First-principles data

Compound	Symmetry	Case	Functional	Remark	Result	experiment
Li<sub>3</sub>SbS<sub>4</sub>	Pmn2<sub>1</sub>, orthorhombic	-	r2SCAN+rVV10	-	V/N 22 Å³/atom	-
CrNaK<sub>2</sub>Cl<sub>6</sub>	Fm-3m, cubic	-	r2SCAN+U+rVV10	-	magnetic moment 0.0 μB per atom	-
Ga<sub>3</sub>HgY<sub>2</sub>	Fmmm, orthorhombic	nonmagnetic calculation	r2SCAN meta-GGA	-	mass per unit volume 7.59 g/cm³; E<sub>coh</sub> 3.52 eV per atom; density of states at the Fermi level 0.49 per eV per atom	-
Co<sub>2</sub>Rb<sub>3</sub>O<sub>5</sub>	Ama2, orthorhombic	-	r2SCAN+U	the magnetic order is undecided	J<sub>s</sub> 0.06 T; min(E<sub>non</sub>-FM) − E<sub>FM</sub> -317 meV per magnetic atom	-
Rb<sub>3</sub>NCl<sub>6</sub>	Immm, orthorhombic	-	r2SCAN meta-GGA	-	formation energy from the elements -1.4 eV per atom	-
MoO<sub>8</sub>P<sub>2</sub>	P1, triclinic	-	r2SCAN+U	-	mass per unit volume 3.07 g/cm³; energy relative to the most stable decomposition products 23 meV per atom	-
TiPO3F3	P-1	-	r2SCAN+rVV10	-	shear modulus G 25 GPa; E-modulus 61 GPa	-
CsLiCaTe2	I-4m2	-	HSEsol	-	V/N 37 Å³/atom	-
MnB<sub>2</sub>O<sub>4</sub>	C2/c, monoclinic	double counting: following, kelvin: 600	PBEsol+DMFT at 600 K	-	DMFT magnetic-ion character of the band-edge states (lesser of the two edge values, 0 if there is no gap or a broad band defines it) 61 %	-
TlSr	Pm-3m, cubic	-	r2SCAN meta-GGA	-	mass per unit volume 7.22 g/cm³; E<sub>coh</sub> 2.46 eV per atom; density of states at the Fermi level 0.522 per eV per atom	-
Rb6V11O28	P1	-	r2SCAN+U	-	V/N 16 Å³/atom	-
ScAgP<sub>2</sub>S<sub>6</sub>	P-31c, trigonal	-	r2SCAN meta-GGA	-	V/N 22 Å³/atom	volume = 21.28 Å³/atom (diffraction)